C$_8$H$_{10}$N$_2$O$_6$ [No. 1], uniaxial strain ∥ [100]: +1.2% | rVV10 (remark: doubtful) | electron effective mass m* 4.87 mₑ
Heusler MnCo2Si [Fm-3m], +1% biaxial strain in the (111) plane | DFT (LDA) | maximum local spin moment 2.859 Bohr magnetons | E(ε) − E(0) 3.392 meV atom⁻¹ | avg. in-plane stress (+ = tension) 5.175 GPa; vs measured: unstrained MnCo2Si (L21, Fm-3m): ordered moment = 3.6 μB (for Mn)
CuPtCo$_2$ [No. 47] | DFT-r2SCAN | formation energy 0.00 eV atom⁻¹
Ba6NiAu [P-31c] | HISS | calculated electronic band gap 0.00 eV
InFe$_6$Ge [No. 123] | MACE-MPA-0 (machine-learned potential) | cell volume per atom 13.1 Å³/atom
PdCo$_2$GeSi$_2$ [No. 123], at a pressure of 12 GPa | PBEsol+SOC | maximum local spin moment 0.462 Bohr magnetons | maximum on-site orbital magnetic moment (absolute value) 0.019 Bohr magnetons
Hg$_3$Cd$_2$S$_3$Se$_2$ [No. 44] | GW (G₀W₀@r²SCAN) | calculated electronic band gap 0.37 eV
AgPd$_2$Fe [No. 123] | DFT (LDA) | orbital moment m$_{orb}$ of the most strongly magnetic element 0.083 Bohr magnetons
Pb$_5$Se$_4$Te [No. 156] | SevenNet-l3i5 (machine-learned potential) | formation energy -0.43 eV atom⁻¹
epsilon-InSe [No. 187] | r²SCAN+SOC | calculated electronic band gap 0.81 eV; vs measured: band gap = 1.31 eV (4 K, near-band-edge photoluminescence peak)
Mo$_4$W$_3$ [No. 42], uniaxial strain ∥ [001]: +0.8% | EAM (force field) | E(ε) − E(0) 1.110 meV atom⁻¹ | tension-positive uniaxial stress 2.823 GPa
Pb$_6$S$_2$SeTe$_3$ [No. 12], +1.5% (001) biaxial strain | rMGGAC | median energy of optical excitations 3.010 eV